Simulation summary

## GaSb
B3LYP results
C$_{33}$: 76.5 GPa
C$_{44}$: 41.0 GPa
C$_{66}$: 41.0 GPa
measured: C44 = 43.16 GPa (single crystal, 298 K)

## cubic Na$_{2}$WO$_{4}$
B3LYP results
calculated VBM–CBM gap: 7.0 eV

## A15 Nb$_{3}$Ir
vdW-DF-cx results
compressional wave velocity v$_{p}$: 5.72 km s⁻¹
transverse acoustic velocity: 3.04 km s⁻¹
Debye temperature: 390 K
measured: Debye temperature = 377 K (A15)

## zincblende CdSe [F-43m, cubic]
vdW-DF2 results
C$_{33}$: 47.4 GPa
C$_{44}$: 18.3 GPa
C$_{66}$: 18.3 GPa

## chalcopyrite TlCuSe$_{2}$
vdW-DF-cx results
heat of formation: -0.2 eV/atom
measured: formation enthalpy = -98 kJ/mol, or -0.254 eV per atom (at 298 K, by electromotive force measurements)

## Cr [Im-3m, cubic]
BEEF-vdW results
remark: in its own antiferromagnetic order
total magnetic moment per atom: 0.0 μ_B/atom

## Ti$_{3}$GeC$_{2}$ MAX phase
revPBE results
average volume per atom: 13 Å³/atom

## antifluorite Mg$_{2}$Si
MS2 results
bulk modulus B: 60 GPa
measured: bulk modulus = 55 GPa

## B2 ScRu [Pm-3m]
B3LYP results
heat of formation: -0.8 eV/atom
measured: formation enthalpy = -89 kJ/mol (powder, direct synthesis calorimetry)

## Mo
DFT (r2SCAN) results
total magnetic moment per atom: 0.0 μ_B/atom

## antifluorite Be$_{2}$C
SCAN results
calculated minimum direct band gap: 4.63 eV

## Cu$_{3}$CdTi$_{4}$O$_{12}$ [Im-3, cubic]
r²SCAN+rVV10 results
spin magnetic moment of Cu: 0.64 μ_B

## chalcopyrite CuGaTe$_{2}$
revTPSS results
isotropic shear modulus: 25.3 GPa
Young's modulus of a randomly oriented polycrystal: 65.5 GPa
isotropic Poisson ratio ν: 0.295
C$_{11}$: 75.0 GPa
C$_{12}$: 42.7 GPa
C$_{13}$: 42.3 GPa
measured: Young's modulus = 60.4 GPa (chalcopyrite, ultrasound)

## carlinite (Tl$_{2}$S)
DFT (r2SCAN) results
average volume per atom: 31 Å³/atom
measured: volume = 28.91 Å³/atom (diffraction)

## EuSe$_{2}$ [I4/mcm, tetragonal]
r²SCANh results
average volume per atom: 27 Å³/atom

## ZnB12O24H10 [P2_1/c]
r²SCAN+D3 results
unit cell dimension a: 11.442 Å
b lattice parameter: 8.532 Å
c-axis lattice parameter: 8.627 Å
lattice angle β: 102.56 deg

## rock-salt RbF [Fm-3m]
revPBE results
remark: of the electrons alone, at long wavelengths
optical index n: 1.41
birefringence: 0.000
measured: refractive index = 1.396 (at 589 nm, 298 K)

## delafossite CuInO$_{2}$ [R-3m, rhombohedral]
rev-vdW-DF2 results
heat of formation: -1.2 eV/atom

## Th$_{3}$Si$_{2}$ [P4/mbm, tetragonal]
rVV10 results
average volume per atom: 26 Å³/atom
measured: volume = 25.50 Å³/atom (diffraction)

## spinel Sn3N4 [Fd-3m]
vdW-DF-cx results
bulk modulus B: 174 GPa
measured: bulk modulus = 149 GPa (γ, spinel, equation of state)

## α-quartz GeO2 [P3121]
DFT (r2SCAN) results
E$_{coh}$: 4.95 eV/atom
measured: cohesive energy = 4.9094 eV per atom (hexagonal, 0 K)

## cubic ZrO$_{2}$
BLYP results
frequency of the q = 0 transverse optical mode: 201 cm^-1
measured: zone-centre TO phonon = 354 cm⁻¹ (fluorite)

## fluorite-type SrCl$_{2}$ [Fm-3m, cubic]
AM05 results
isotropic shear modulus: 14.3 GPa
Young's modulus of a randomly oriented polycrystal: 37.7 GPa
isotropic Poisson ratio ν: 0.318
C$_{11}$: 68.5 GPa
C$_{12}$: 17.5 GPa
C$_{13}$: 17.5 GPa
measured: shear modulus = 14.41 GPa (fluorite, single crystal, 298 K, isotropic Hill average from single-crystal elastic constants, Brillouin scattering), Poisson's ratio = 0.327 (fluorite, 298 K, Hill average of single-crystal constants, Brillouin scattering elastic constants), C11 = 70.2 GPa, C12 = 16.4 GPa (195 K, ultrasonic pulse echo)

## ZrSiO4 [I41/amd]
r²SCAN+rVV10 results
E$_{coh}$: 7.18 eV/atom

## tetragonal SrC$_{2}$
PBE+D3 results
heat of formation: 0.0 eV/atom
measured: formation enthalpy = -75 kJ/mol (298 K)

## 413 MAX phase AlTi$_{4}$N$_{3}$
LAK results
bulk modulus B: 210 GPa
measured: bulk modulus = 216 GPa (powder, synchrotron X-ray diffraction in a diamond anvil cell to 55 GPa)

## CsErZnSe$_{3}$ [Cmcm, orthorhombic]
BLYP results
heat of formation: -1.5 eV/atom

## zincblende MnS
SCAN results
average volume per atom: 21 Å³/atom
measured: volume = 21.95 Å³/atom (diffraction)

## Hf$_{3}$Si$_{2}$ [P4/mbm, tetragonal]
DFT-PBEsol results
heat of formation: -0.9 eV/atom

## β-MnB
PBE0 results
average volume per atom: 9 Å³/atom
measured: volume = 8.59 Å³/atom (300 K, diffraction)

## KOs$_{2}$O$_{6}$ [Fd-3m, cubic]
r²SCAN+D3 results
heat of formation: -1.3 eV/atom

## pyrophanite (MnTiO$_{3}$) [R-3, rhombohedral]
rev-vdW-DF2 results
spin magnetic moment of Mn: 3.87 μ_B
measured: ordered moment = 4.6 μB (for Mn, neutron diffraction)